DFT results

[DFT-HSE06] MgBe3SeTe3 (space group R3m): calculated band gap = 2.80 eV
[DFT-HSE06] LaAg2Sn2 (space group I4/mmm): calculated band gap = 0.00 eV
[DFT-PBEsol] Rh3Pt4 (space group Immm), +2.4% uniaxial strain along [001], other dimensions held: calculated band gap = 0.00 eV
[rev-vdW-DF2] W3S2Te4 (space group P3m1), at 4.5 GPa: calculated band gap = 0.00 eV
[rev-vdW-DF2] Cd4GeSiO8 (space group P2/m), +1.6% biaxial strain in the (010) plane: calculated band gap = 0.41 eV
[DFT-PBEsol] Ba2CdSe3 (space group Pnma): calculated band gap = 1.63 eV
[HISS+SOC] Sr4Ni3As (space group Pmm2): calculated band gap = 0.00 eV
[DFT-HSE06] MgAu4Sb2 (space group P42/mnm): calculated band gap = 0.00 eV
[DFT-HSE06] NpSi2 (space group C2/c), +1.5% biaxial strain in the (001) plane: calculated band gap = 0.00 eV
[DFT-HSE06] Ba4Sr3MgGe4 (space group Pm), +1.5% biaxial strain in the (001) plane: calculated band gap = 0.52 eV
[DFT-HSE06] AuPd3 (space group Cmmm), at 1.5 GPa: calculated band gap = 0.00 eV
[optB88-vdW] C38H22 (space group P21/c), at 2 GPa: calculated band gap = 1.27 eV
[DFT-HSE06] Mg2Cd3Se3Te2 (space group R3m), -4.5% biaxial strain in the (10-10) plane: calculated band gap = 1.03 eV
[DFT-PBEsol] VAl4 (space group Im-3m): calculated band gap = 0.00 eV
[DFT (LDA)] Fe6CoGe (space group P4/mmm): calculated band gap = 0.00 eV
[DFT-HSE06] Li2HgSnS2Te2 (space group Fmm2): calculated band gap = 1.13 eV
[DFT-r2SCAN] PbZnSSe (space group P63mc), on the lattice of HgZnSSe: calculated band gap = 0.78 eV
[DFT-HSE06] Ca3ZnO (space group Pm-3m), -2% biaxial strain in the (110) plane: calculated band gap = 0.00 eV
[rMS-RPBEl] ZrCo2Ga Heusler alloy, +2% biaxial strain in the (001) plane, other dimensions held: calculated band gap = 0.00 eV
[HSE06+D3] Hf3PtS2Se6 (space group P2/m), +0.5% uniaxial strain along [010]: calculated band gap = 0.89 eV
[DFT-r2SCAN] V2MoTe6 (space group C2/m), +0.75% uniaxial strain along [100]: calculated band gap = 0.00 eV
[RS-DDH] Mg3TeSe2 (space group Immm), -2% biaxial strain in the (010) plane: calculated band gap = 1.54 eV
[DFT-HSE06] PbPdBN (space group P4/nmm): calculated band gap = 0.00 eV
[HSE12s] SiSn (space group P4122), +1.8% shear strain between [100] and [001]: calculated band gap = 0.34 eV
[HSE06+D3(BJ)] TiNAt (space group Pmmn): calculated band gap = 0.00 eV
[vdW-DF3-opt2] V5Ru3 (space group P4/mmm), +0.75% biaxial strain in the (001) plane: calculated band gap = 0.00 eV
[vdW-DF] SrHg2InBi (space group C2/m), +2% biaxial strain in the (010) plane: calculated band gap = 0.00 eV
[SG4] V3Cr4 (space group R-3), -0.5% uniaxial strain along [0001]: calculated band gap = 0.00 eV
[SOGGA11] δ-HfN: calculated band gap = 0.00 eV [measured: band gap = 0 eV (a metal, no gap)]
[DFT-r2SCAN] VNbCo6 (space group P-6m2), on the lattice of VCrCo6: calculated band gap = 0.00 eV
[DFT-HSE06] NiV2Se6 (space group C2/m), on the lattice of NiNb2Se6: calculated band gap = 0.00 eV
[rev-vdW-DF2] CoTe (space group P4/nmm): calculated band gap = 0.00 eV